* MgAl2 (Cmcm): PBE cell length a 4.158 Å, length of lattice vector b 12.55 Å, cell parameter along the c axis 4.223 Å
* NaHS (P21/m), (010) surface, 9.0 Å film: PBEsol CBM depth below vacuum 2.31 eV
* FeNiB2 (P21/m), (010) surface, 4.5 Å film: MACE-MPA-0 (machine-learned potential) surface energy per unit area 2.46 J/m^2
* Mg2CdZnO4 (P3m1), neutral Zn vacancy, 32-atom cell, from the pure elements: r²SCAN defect formation energy 6.22 eV
* Janus SnSSe (P3m1), sheet, 4 layers: HSEsol (remark: doubtful: the run may have ended in a false, metastable or unconverged electronic or spin state) calculated lowest direct bandgap 1.634 eV
* GaNbO4 (Cmmm), (010) surface, t_film = 13.4 Å: PBEsol surface energy per unit area 0.28 J/m^2
* Ru2Ir2CuAl3 (I-4m2), Ge substituting for Al (site 2 of 2), 8.33% Ge: PBEsol cell length a 4.200 Å, cell parameter along the c axis 11.90 Å, mean distance between the dopant and its 8 nearest neighbours 2.559 Å, ΔV_atom/V_atom 0.122 %
* PbGe (F-43m), (110) surface, t_film = 11.4 Å: optB88-vdW (remark: doubtful: it includes the strain energy of another functional's geometry) surface energy per unit area 0.61 J/m^2
* ordered GeS0.5Se0.5 (P21/m), nanosheet, 2 layers thick: LDA valence band maximum below the vacuum level 4.94 eV; vs experiment: GeS0.5Se0.5 (alloy, Pnma): ionisation energy = 5.6 eV (XPS)
* brookite TiO2 (Pbca): PBEsol cell length a 5.120 Å, length of lattice vector b 9.173 Å, cell parameter along the c axis 5.443 Å, D_calc 4.150 g/cm^3, average nearest-neighbor distance 1.876 Å, shortest interatomic distance 1.857 Å; vs experiment: a = 9.19 Å (oP24, on the paper's own axes), density = 4.14 g/cm³ (brookite)
* α-CuV2O6 (P-1), (100) surface, 6.7 Å film: vdW-DF-C09 (remark: doubtful) magnetic moment per atom 0.06 μ_B/atom
* In5AlP2As4 (Pm), Te substituting for As (site 2 of 4), 1 in 8: r²SCAN (remark: doubtful) ΔE_sub 0.83 eV